{"formula": "MgAl2Te4", "sg": "R-3m", "xc": "r²SCAN+rVV10", "total magnetic moment per atom [μB/atom]": 0.0}
{"formula": "LiZrS2", "sg": "P-3m1", "xc": "PBEsol", "formation energy [eV per atom]": -1.6}
{"formula": "Na2TlBiSe4", "sg": "R-3m", "xc": "r2SCAN", "volume [Å3/atom]": 26}
{"formula": "NaZn4SnAs2", "sg": "R-3m", "xc": "PBEsol", "intrinsic resistivity at 300 K [μΩ-cm]": 42}
{"formula": "RbVB2O6", "sg": "Pmn21", "xc": "r2SCAN", "optical permittivity ε_opt": 3.38, "lowest optical phonon frequency ω_opt(Γ) [cm-1]": 16, "top of the phonon spectrum at Γ with the LO–TO correction applied [cm-1]": 1525}
{"formula": "K6Au3S2", "sg": "Immm", "xc": "r2SCAN", "formation energy [eV per atom]": -0.8}
{"formula": "Sr2ScPO2", "sg": "I4/mmm", "xc": "HSE06", "theoretical band gap Eg [eV]": 0.2}
{"formula": "KGe5P7", "sg": "Pmc21", "xc": "r²SCAN+rVV10", "total magnetic moment per atom [μB/atom]": 0.0}
{"formula": "LaBeSiH", "sg": "P4/nmm", "xc": "phonons alone in r²SCAN, at 300 K", "r2SCAN electron mean free path at 300 K [nm]": 7.3}
{"formula": "spinel MgSc2Te4", "xc": "r²SCAN+rVV10", "electron band mass [m_e]": 0.45}
{"formula": "Ti3O5F", "sg": "P4/mmm", "case": "wavelength: 633, thickness: 10", "xc": "PBEsol, for the best-conducting or the mean polarisation", "energy of the lowest-lying plasmon mode for the most conducting or the mean polarization [eV]": 1.78, "ħω at interband Im ε = 1 (best-conducting or mean polarization) [eV]": 2.75}
{"formula": "InAlTe3", "sg": "Cc", "xc": "r2SCAN", "optical permittivity ε_opt": 8.02, "lowest optical phonon frequency ω_opt(Γ) [cm-1]": 35, "top of the phonon spectrum at Γ with the LO–TO correction applied [cm-1]": 344}
{"formula": "LaAu3", "sg": "P63/mmc", "xc": "r²SCAN+rVV10", "theoretical band gap Eg [eV]": 0.0}
{"formula": "Bi8GaB23S48", "sg": "P1", "xc": "r²SCAN+rVV10", "formation energy [eV per atom]": -0.5}
{"formula": "Ba2PtH2S", "sg": "P-6m2", "xc": "r2SCAN", "volume [Å3/atom]": 24}
{"formula": "Hf2Ga", "sg": "I4/mcm", "xc": "r2SCAN", "total magnetic moment per atom [μB/atom]": 0.0}
{"formula": "Ba4Pd3Si2P3", "sg": "R3", "xc": "r²SCAN, from the Fermi surface", "direction-averaged plasma frequency [eV]": 1.67}
{"formula": "cubic perovskite CsGeBr3", "xc": "r²SCAN+rVV10", "theoretical Kane energy at the minimum direct band gap [eV]": 11.25, "theoretical energy of the absorption threshold above the fundamental gap [eV]": 0.08}
{"formula": "ordered AgTa0.5Nb0.5O3", "sg": "R3", "xc": "at 0 K, r²SCAN", "maximum clamped Pockels coefficient r^S [pm/V]": 49.52, "n³r^S in the optimum orientation [pm/V]": 717.7, "largest clamped electro-optic figure of merit n³r/ε with ε along the field [pm/V]": 10.49}
{"formula": "Sr2CuO2Cl2", "sg": "I4/mmm", "xc": "rev-vdW-DF2", "volume [Å3/atom]": 18, "observed": "volume = 17.63 Å³/atom (diffraction)"}
{"formula": "LiCu3Be2", "sg": "P4/mmm", "xc": "r2SCAN", "crystal density [g cm⁻³]": 5.63, "decomposition energy (negative if stable) [meV atom⁻¹]": 29, "cohesive energy (E_coh) [eV per atom]": 3.54, "DOS(EF) [per eV per atom]": 0.23}
{"formula": "CaZnSi", "sg": "P-6m2", "xc": "r2SCAN", "r2SCAN electron-phonon resistivity at 300 K in the lowest-resistivity direction [μΩ-cm]": 29.04, "maximum-to-minimum directional resistivity ratio from the r²SCAN functional": 1.64, "electrical resistivity due to phonon scattering at 77 K, calculated with Ziman's formula and the r2SCAN functional [μΩ-cm]": 4.57, "r2SCAN relative temperature coefficient of the electron-phonon resistivity, d(ln ρ)/dT, at 300 K [% per K]": 0.38, "Drude relaxation time at 300 K (r2SCAN) [fs]": 10.9, "plasma energy ħω_p (r2SCAN) [eV]": 3.67}
{"formula": "m-ZrO2", "case": "temperature: 300, grain: 20", "xc": "Boltzmann equation in PET-MAD, on a structure that the potential relaxed and DFT didn't", "direction-averaged lattice thermal conductivity at 300 K from the phonon BTE with a machine-learning interatomic potential [W/m-K]": 10.04, "MLIP-BTE lattice thermal conductivity κL in the best-conducting direction at 300 K [W/m-K]": 10.90, "lowest directional lattice thermal conductivity at 300 K from the Boltzmann transport equation with a machine-learning interatomic potential [W/m-K]": 8.64, "anisotropy factor κ_lat(max)/κ_lat(min) at T = 300 K from the BTE with MLIP force constants": 1.26, "isotropic average of κl at 300 K in the absence of isotopic disorder (MLFF-based Boltzmann transport calculation) [W/m-K]": 10.14, "phonon ⟨Γ/ω⟩ at 300 K (MLIP, BTE) [%]": 1.6, "observed": "thermal conductivity = 7.1 W/(m K) (monoclinic, ceramic, 298 K, undoped)"}
{"formula": "Ag2SeO4", "sg": "Fddd", "xc": "HSE06", "theoretical band gap Eg [eV]": 2.4}